Calculated properties

Formula; Space group; System; Theory; Remark; Result; measured
Sr₂Mg₂SiGe; P4mm, No. 99; neutral strontium-site vacancy (next to 4 Ge, 4 Mg and 1 Si), 24-atom supercell, elemental reference states; PBEsol; -; formation energy 2.57 eV; -
Sr2PdIn2; C2/m; (010) surface, 8.8 Å film; r2SCAN+SOC; -; work function 3.13 eV; -
TiPtIn; P-62m; -; AM05; doubtful: it includes the strain energy of another functional's geometry; formation energy -0.59 eV/atom; -
TiNb4; C2/m; (100) surface, 13.4 Å film; r2SCAN+D3(BJ)-ATM; -; work function 3.63 eV; -
InAl2NP2; Imm2; neutral Al vacancy, 30-atom cell; HISS; -; "calculated widest gap near the Fermi level 0.998 eV; calculated gap between filled and empty levels 0.998 eV; net spin moment of the cell 1 μB; largest spin moment on one atom 0.443 μB"; -
MgScGa; F-43m, No. 216; -; PBEsol; -; formation energy -0.28 eV/atom; -
SrCaAu₂Zn₂; P-3m1, No. 164; (11-20)-oriented surface, d_slab = 6.8 Å; BEEF-vdW; doubtful; density of states within about 0.2 eV of the Fermi level 0.625 states/eV per atom; -
In₃Se₂; Fdd2, No. 43; -; r2SCAN; doubtful: it includes the strain energy of another functional's geometry; formation energy -0.41 eV/atom; -
delafossite silver indium oxide; R-3m, No. 166; aluminum substituting for silver, substituted fraction x = 1/16; HSE06; -; calculated widest gap near the Fermi level 0.994 eV; undoped AgInO2 (R-3m): optical gap = 1.9 eV (optical onset)
La2CoSi2; C2/m; -; r2SCAN; -; density of states within about 0.4 eV of the Fermi level 0.764 states/eV per atom; -
MgAu₄CuAl₂; R-3m, No. 166; -; HSE12; -; calculated band gap 0.00 eV; -
TiNiAl₂; Cmcm, No. 63; (001)-oriented surface, d_slab = 15.6 Å; MEAM (force field); -; surface energy 1.90 J/m2; -
B20 nickel monosilicide; P2₁3, No. 198; bismuth substituting for silicon, substituted fraction x = 1/16; HSE12; -; density of states within about 0.4 eV of the Fermi level 0.198 states/eV per atom; -
Au3Ag4In2; C2/m; (100) surface, 8.8 Å film; r2SCAN+SOC; doubtful; density of states within about 0.2 eV of the Fermi level 0.343 states/eV per atom; -
BaSrIn; -; (110)-oriented slab, ca. 14 Å thick, outermost barium exchanged for sodium; PBEsol; -; calculated band gap 0.00 eV; -
Sc₃AuAl₂; P4/mmm, No. 123; (110)-oriented surface, d_slab = 12.0 Å; AM05; doubtful: it includes the strain energy of another functional's geometry; surface energy 1.49 J/m2; -